1. CuTeCl<sub>5</sub> (C2): HSE06+D3 volume 25 Å3/atom
2. Al<sub>2</sub>Ga<sub>3</sub>InMg<sub>4</sub>Li<sub>2</sub>Te<sub>10</sub> (P2): r2SCAN+rVV10 volume 31 Å3/atom
3. Al2Ge (P-3m1): optB86b-vdW volume 17 Å3/atom
4. In7Se2S6 (Fm-3m): r2SCAN volume 24 Å3/atom
5. trifluorosulfonium tetrafluoroborate (Pnma): r2SCAN volume 13 Å3/atom [measured: volume = 13.77 Å³/atom (diffraction)]
6. ZnCd<sub>2</sub>Se<sub>2</sub>S (Cmc2<sub>1</sub>): HSEsol volume 25 Å3/atom
7. Be<sub>3</sub>Lu<sub>4</sub>O<sub>9</sub> (Pnn2): r2SCAN0 volume 12 Å3/atom
8. silver tantalate (R-3): HSE06 volume 14 Å3/atom [measured: AgTaO3 (R3c): volume = 12.10 Å³/atom (diffraction)]
9. defect chalcopyrite cadmium thioaluminate: r2SCAN volume 23 Å3/atom [measured: volume = 22.82 Å³/atom (diffraction)]
10. SrHf15O31 (P1): r2SCAN volume 12 Å3/atom
11. MnCd2In4Pb2 (P-1): r2SCAN volume 25 Å3/atom
12. Fe2NiSi6 (Immm): r2SCAN volume 13 Å3/atom